Computed values

Q: What does PBEsol give for B-type scandium(III) oxide (uniaxial strain ε = +1.5% along [001]) (remark: without LO-TO splitting)?
A: The ω$_{max}$(Γ) is 669 cm⁻¹.
Experiment gives unstrained Sc2O3 (Ia-3) a highest zone-centre phonon of 669 cm⁻¹ (powder, Raman).

Task: estimate the r2SCAN result for Y2LuAlO6 (space group R-3) ((10-10) in-plane biaxial strain of -1%) (remark: without LO-TO splitting).
Answer: ω$_{max}$(Γ) 711 cm⁻¹

Q: What does PBEsol give for B$_5$N$_2$As$_3$ (space group R3m) (remark: without LO-TO splitting)?
A: The ω$_{max}$(Γ) is 991 cm⁻¹.

Q: What does HSE06 give for ScYSe$_2$ (space group R3m) (remark: without LO-TO splitting)?
A: The ω$_{max}$(Γ) is 254 cm⁻¹.

Q: What does SG4 give for CdAg$_2$GeSeTe$_3$ (space group Cm) (uniaxial strain ε = +1% along [100]) (remark: without LO-TO splitting)?
A: The ω$_{max}$(Γ) is 238 cm⁻¹.

Q: What does SevenNet-l3i5 (machine-learned potential) give for Zr$_2$N$_2$O (space group I4/mmm) (remark: without LO-TO splitting)?
A: The ω$_{max}$(Γ) is 727 cm⁻¹.

Task: estimate the r2SCAN result for MoWCdSrO$_8$ (space group I-4) (remark: without LO-TO splitting).
Answer: ω$_{max}$(Γ) 913 cm⁻¹

Task: estimate the PBEsol result for Al$_2$PdHf (space group P4/mmm) (remark: without LO-TO splitting).
Answer: ω$_{max}$(Γ) 328 cm⁻¹

Q: What does rev-vdW-DF2 give for Nb2SnSe6 (space group P-3m1) (remark: without LO-TO splitting)?
A: The ω$_{max}$(Γ) is 278 cm⁻¹.

Task: estimate the PET-MAD-S 1.6 (machine-learned potential) result for CsAgSe (space group P63/mmc) (remark: without LO-TO splitting).
Answer: ω$_{max}$(Γ) 147 cm⁻¹

Q: What does vdW-DF give for tantalum(IV) sulfide (space group R-3m) (remark: without LO-TO splitting)?
A: The ω$_{max}$(Γ) is 356 cm⁻¹.
As measured, TaS2 (2H, P63/mmc) has a highest zone-centre phonon of 400 cm⁻¹ (Raman spectroscopy).

Q: What does MACE-MPA-0 (machine-learned potential) give for CdNaAgSiS$_4$ (space group I-4) (remark: without LO-TO splitting)?
A: The ω$_{max}$(Γ) is 467 cm⁻¹.